Computed values

WSTe, ultrathin sheet, two layers, turned 180°, S over W by HSE06@PBE (remark: doubtful: the smearing may have much effect on the result) -> valence band maximum below the vacuum level 3.37 eV
WZrGe2Si2 (space group Amm2, orthorhombic) by r²SCAN -> ΔEf -0.15 eV per atom
Pt3Se4Te2, ultrathin sheet, two layers, turned 180°, Se over Te by PBE+D3(BJ) (remark: doubtful) -> WF 5.18 eV
GaScCu2O4 (space group P-6m2, hexagonal), 2 + 2 superlattice by optB88-vdW (remark: doubtful: it includes the strain energy of another functional's geometry) -> ΔEf -2.07 eV per atom
B2 potassium chloride (space group Pm-3m, cubic) by PBE -> polycrystalline shear modulus in the Voigt-Reuss-Hill approximation 9.41 GPa, VRH-averaged elastic modulus E 24.36 GPa, C11 48.98 GPa, C12 5.10 GPa, C44 4.90 GPa, Poisson's ratio from the Hill-averaged bulk and shear moduli 0.294; vs experimental value: KCl (Fm-3m): shear modulus 9.44 GPa, Poisson's ratio 0.28; KCl (cubic, Fm-3m): Young's modulus 25 GPa (polycrystal, 293 K)
cobalt(II) bromide, ultrathin sheet, two layers, parallel, Br over Co by rev-vdW-DF2 -> electron affinity χ 5.98 eV
fcc nickel by WC -> DOS near EF (about ±0.4 eV) 1.582 states/eV per atom, spin polarization P close to the Fermi level -65.28 %, largest local spin magnetic moment μ_spin 0.653 μB, Drude plasma energy ħω_p averaged over directions 7.004 eV, product of resistivity and electron mean free path, averaged over directions 4.079 10⁻¹⁶ Ω m²; vs experimental value: ordered moment 0.6 μB (for Ni, reduced to saturation at 0 K), plasma energy 4.88 eV (Drude fit by eye to infrared optical constants); Ni (Fm-3m): product of resistivity and mean free path 18.3 10⁻¹⁶ Ω m² (film, 295 K, by Fuchs' model, Fuchs-Sondheimer fit of resistivity against thickness)
GaAlIn4N6 (space group Pm, monoclinic), 1 + 1 superlattice by PBE+D3 (remark: doubtful: the gap is so narrow that the bands may be inverted) -> effective mass of electrons 0.04 m₀
Au2SrEuAs2 (space group P-3m1, trigonal) by PBEsol -> ΔEf -0.94 eV per atom
RhPdCu6N2 (space group P4/mmm, tetragonal), 1 + 1 superlattice by MACE-MPA-0 (machine-learned potential) -> bulk modulus B 150 GPa
Cu2Ni4PtCo (space group P3m1, trigonal), 1 + 1 superlattice by rSCAN -> magnetic moment 0.58 μB per atom
WSeTe, ultrathin sheet, two layers, turned 180°, Te over a hollow by SCAN (remark: doubtful) -> electron affinity χ 4.62 eV